DFT results

Ta4BC [I422] was studied in MACE-MPA-0 (machine-learned potential), where its cell volume per atom equals 13 Å^3/atom.
Within PBEsol, BePbAs2 [R3m] is found to have a mean density of states in a window of roughly ±0.4 eV centred on EF of 0.153 states/eV per atom.
BaSrF2Cl2 [Imma] was studied in PBE, where its cell volume per atom equals 22 Å^3/atom.
Within rSCAN, the (11-20) ScAlN2 surface [R-3m] (slab thickness = 9.1 Å) is found to have an electron affinity (EA) of 2.7 eV.
MgZn4O5 [R3m] was studied in PBE, where its c13 equals 80.40 GPa, its c33 equals 214.4 GPa and its c44 equals 36.03 GPa.
A zirconium atom occupying a titanium lattice site (ZrTi) in Ti2HfCN2 [P-3m1] (sublattice concentration 1/8) was studied in WC, where its mean density of states in a window of roughly ±0.4 eV centred on EF equals 0.321 states/eV per atom.
The (110) surface of CsCl-type TlI [Pm-3m] (14.9 Å film) was studied in r2SCAN, where its electron affinity (EA) equals 3.6 eV. In the lab, TlI (Cmcm) shows an electron affinity of 3 eV (p-type).
A neutral vacancy on the nitrogen sublattice (VN) (site 2 of 4) in Ge2SiN4 [Cc] (calculated in a cell of 28 atoms) was studied in revPBE+D3, where its calculated width of the largest electronic gap close to EF equals 0.899 eV and its calculated highest occupied to lowest unoccupied eigenvalue gap equals 0.049 eV.
Within PBE, the (110) FeSi-type PtAl surface (slab thickness = 10.4 Å) is found to have a surface energy γ of 1.7 J m-2.
Within optB88-vdW, a neutral vacancy on the lutetium sublattice (VLu) in fluorite-type LuH2 (calculated in a cell of 24 atoms) is found to have a mean density of states in a window of roughly ±0.4 eV centred on EF of 0.199 states/eV per atom.
La2AlGaSe6 [R3] was studied in HSE06 (remark: doubtful: it includes the strain energy of another functional's geometry), where its enthalpy of mixing ΔH_mix from the R3c end members LaGaSe3 and LaAlSe3 equals -0.080 meV/atom.
the (010) HfZrO4 surface [Pc] (slab thickness = 15.9 Å) was studied in PBE, where its surface energy γ equals 1.2 J m-2.
Within LAK, B2 GdAg is found to have a cell volume per atom of 26 Å^3/atom. In experiments on it, the volume is 24.76 Å³/atom (diffraction).
Within PBE, a cadmium atom occupying a germanium lattice site (CdGe) in Ni2Ge [P6_3/mmc] (dopant: Cd, 25%) is found to have a mean density of states in a window of roughly ±0.4 eV centred on EF of 0.658 states/eV per atom.
Within PBE, Ni2GeSi [Pmm2] is found to have a mean density of states in a window of roughly ±0.4 eV centred on EF of 0.468 states/eV per atom.
the (010) TiPtSi2 surface [Pmn2_1] (slab thickness = 5.5 Å) was studied in PBEsol, where its mean density of states in a window of roughly ±0.2 eV centred on EF equals 0.812 states/eV per atom.
K2La2ZrSn3O12 [I4mm] was studied in PBE, where its heat of formation equals -2.4 eV per atom.
A neutral vacancy on the sulfur sublattice (VS) in BaS2 [C2/c] (24-atom cell, S-rich growth conditions) was studied in PBE, where its E_f equals 0.8 eV.
Within r2SCAN, 2H-BaMnO3 [P6_3/mmc] is found to have a cell volume per atom of 14 Å^3/atom. When BaMnO3 (P63/mmc) is measured, the volume is 13.54 Å³/atom (diffraction).
Within PBE, an aluminum atom occupying a zinc lattice site (AlZn) (site 3 of 3) in CdZnTe2 [P3m1] (sublattice concentration 1/9) (remark: doubtful) is found to have a net μ_spin per cell of 0.107 Bohr magnetons and a largest atomic spin magnetic moment of 0.023 Bohr magnetons.
ilmenite-type LiNbO3 was studied in GW (G0W0@PBE), where its calculated Eg equals 5.7 eV. Experiment gives LiNbO3 (phase not stated) a band gap of 4.19 eV (6 K, indirect, optical absorption).
rutile GeO2 [P4_2/mnm] was studied in HSE06, where its calculated Eg (direct) equals 3.743 eV. In experiments on it, the band gap is 4.68 eV (rutile, 10 K, optical absorption).
The (100) surface of PbCdS2 [Pmn21] (7.7 Å film) was studied in PBEsol, where its average nearest-neighbor distance equals 2.512 Å, its slab thickness d between the centres of the outermost atoms equals 7.048 Å and its minimum nearest-neighbour distance equals 2.368 Å.
Within RPBE+D3(BJ), CsAgCl2 [Cmcm] is found to have a calculated Eg (direct) of 2.821 eV.